First-principles data

monoclinic Tl2BiP2S7 [C2/c, No. 15], on the r2SCAN+rVV10 structure by DD-r2SCANH with spin-orbit coupling => calculated band gap E_g 2.5 eV
Er3Al5O12 [Ia-3d] by HSE06+D3 (remark: 4f levels left out) => calculated band gap E_g 6.5 eV
scheelite-type BaWO4 [I41/a], on the r2SCAN structure by r2SCANh => calculated band gap E_g 6.1 eV
hexagonal K3SmGa3B12S12I [P6_322, No. 182] by PBE+D3 (remark: 4f levels left out) => calculated band gap E_g 2.5 eV [lab value: optical gap = 2.35 eV (diffuse reflectance)]
CdCl2 [R-3m] by r2SCANh => calculated band gap E_g 5.0 eV [lab value: band gap = 6.4 eV (single crystal, near-normal-incidence reflectance)]
alpha-trilithium borate by r2SCANh => calculated band gap E_g 7.1 eV
tetragonal thallium selenide iodide [P4/mnc, No. 128], on the r2SCAN+rVV10 structure by LC-ωPBE => calculated band gap E_g 5.8 eV [lab value: band gap = 1.86 eV (tetragonal, direct)]
rock-salt europium monosulfide [Fm-3m, No. 225] by PBE0 => calculated band gap E_g 1.4 eV [lab value: optical gap = 1.64 eV (NaCl structure, 300 K, absorption edge, optical absorption)]
cubic perovskite calcium titanium trioxide by r2SCANh => calculated band gap E_g 3.2 eV [lab value: CaTiO3 (orthorhombic perovskite, Pnma): band gap = 3.5 eV]
orthorhombic tetrapotassium hexaniobate [Pna2_1, No. 33], on the r2SCAN structure by G0W0@r2SCAN => calculated band gap E_g 4.7 eV [lab value: band gap = 3.4 eV (layered structure)]
rhombohedral thallium bismuth ditelluride [R-3m, No. 166], on the r2SCAN+rVV10 structure by HSE => calculated band gap E_g 0.7 eV
carlinite (dithallium sulfide), on the r2SCAN+rVV10 structure by G0W0@r2SCAN, plus r2SCAN's shift by spin-orbit coupling => calculated band gap E_g 1.4 eV [lab value: band gap = 1.12 eV (anti-CdI2-type superstructure, optical absorption)]